Computed values

* MgZn7O8 (C2), neutral O vacancy (site 1 of 4), 32-atom cell: ωB97X computed largest gap near EF 7.673 eV, computed energy gap between occupied and unoccupied states 7.673 eV
* RbInPo (Cmcm), (001) face, 5.5 Å film: PBEsol computed Eg (direct) 1.162 eV
* La2Zn3GaGe4 (P-4m2), neutral V_La, 30-atom cell: r2SCAN+SOC electronic DOS in a window of about ±0.4 eV centered on the Fermi energy 0.272 states/eV per atom
* Mo2SSe2Te, Sb_Se (site 2 of 2) in a sheet, 1 in 12: r2SCAN (remark: doubtful) workfunction 4.86 eV
* Ba2Ir3O8 (C2/m), neutral Ir interstitial, 26-atom cell: LDA (remark: doubtful: the average over energy may be far from the value at the Fermi level itself, and can even change the other way) electronic DOS in a window of about ±0.4 eV centered on the Fermi energy 0.444 states/eV per atom
* double perovskite La2ZnIrO6, (010) face, 11.5 Å film: r2SCAN ionisation energy 4.67 eV
* InGa6P5As2 (R3m), neutral V_P (site 5 of 5), 42-atom cell, from the pure elements: r2SCAN formation energy 3.96 eV
* 1T-PtS2 (P-3m1), Ca_Pt, 1 in 9: r2SCAN+rVV10 cell length a 3.566 angstrom, lattice parameter c 5.318 angstrom, mean dopant-site bond length (CN = 6) 2.673 angstrom
* La2BiO5 (P1): HSE06 cell length a 5.666 angstrom, length of lattice vector b 17.00 angstrom, lattice parameter c 5.590 angstrom
* Sn2Si5C6Ge (P1), neutral Ge_Si (site 3 of 5), 28-atom cell: r2SCAN electronic DOS in a window of about ±0.4 eV centered on the Fermi energy 0.091 states/eV per atom
* Cs5KBi2 (P-6m2), Ba substituting for K, 1 in 4: r2SCAN cell length a 6.567 angstrom, lattice parameter c 12.15 angstrom, mean dopant-site bond length (CN = 3) 3.646 angstrom, lattice volume change on a per-atom basis 0.604 %
* CaHfN2 (R-3m): PBEsol Voigt–Reuss–Hill shear modulus 140.6 GPa, Young's modulus (Voigt–Reuss–Hill average) 335.7 GPa, elastic constant C11 396.8 GPa, elastic constant C12 88.01 GPa, elastic constant C13 78.39 GPa, elastic constant C33 365.5 GPa
* PbSnS2 (P-1), Au_Sn, 1 in 8: HSE06 (remark: doubtful: it includes the strain energy of another functional's geometry) substitution energy 0.92 eV
* TaAu4 (C2/m), Ag substituting for Au (site 2 of 2), 1 in 24: HSE06 electronic DOS in a window of about ±0.4 eV centered on the Fermi energy 0.491 states/eV per atom
* Ir3InB (R-3m): r2SCAN cell length a 5.856 angstrom, lattice parameter c 7.168 angstrom
* Pt4In (I4/m), (100) face, 6.3 Å film: PBEsol (remark: doubtful) electronic DOS in a window of about ±0.2 eV centered on the Fermi energy 1.027 states/eV per atom
* K6O2Se (P-31m), (11-20) face, 6.9 Å film: MACE-MPA-0 (machine-learned potential) surface formation energy 0.20 J/m²
* V4C3 (Cmmm), neutral C_i, 28-atom cell: HISS electronic DOS in a window of about ±0.4 eV centered on the Fermi energy 0.381 states/eV per atom
* Cd2SSe (Pmmn), (100) face, 3.9 Å film: HSE06 ionisation energy 5.86 eV
* TlIO3 (R3m), neutral V_Tl, 45-atom cell, from the pure elements: HSE06 (remark: doubtful: it includes the strain energy of another functional's geometry) formation energy 3.01 eV
* β′-MoO3 (P21/c), Se_Mo (site 2 of 2), 1 in 8: DD-r2SCANH computed largest gap near EF 3.638 eV, computed energy gap between occupied and unoccupied states 3.638 eV [lab value: undoped MoO3 (orthorhombic alpha-MoO3, Pnma): band gap 3.2 eV]
* PuI3 (Cmcm), 2D sheet, 1 layer: r2SCAN+D3(BJ) ionisation energy 5.57 eV
* ScZnSn (Pnma), (001) surface, 12.3 Å film: r2SCAN+D3(BJ)-ATM surface formation energy 1.20 J/m²
* ScNbSi (P4/nmm), (100) face, 3.8 Å film: optB86b-vdW workfunction 3.53 eV
* bcc Mo, Si_Mo, 1 in 32: r2SCAN electronic DOS in a window of about ±0.4 eV centered on the Fermi energy 0.575 states/eV per atom
* CsKNa2Te2 (P-3m1), (10-10) face, 18.5 Å film: PBEsol electron affinity (EA) 2.75 eV
* Ba3Nb2TiO9 (P-3m1): SevenNet-l3i5 (machine-learned potential) incompressibility 154 GPa
* VSe2 (R3m), 2D sheet, 1 layer: HSE06+D3 electron affinity (EA) 5.17 eV
* CaPt4Ge2 (P42/mnm), neutral Ge_i, 28-atom cell: r2SCAN maximum host-atom displacement 1.827 angstrom
* C40 TaSi2 (P6422), Li_Si, 5.56% Li: PBEsol electronic DOS in a window of about ±0.4 eV centered on the Fermi energy 0.277 states/eV per atom
* BaSr2Zn4 (Immm), (100) face, 6.6 Å film: r2SCAN surface formation energy 0.60 J/m²
* La2SnO5 (Pbam), (100) face, 9.8 Å film: PBEsol ionisation energy 5.80 eV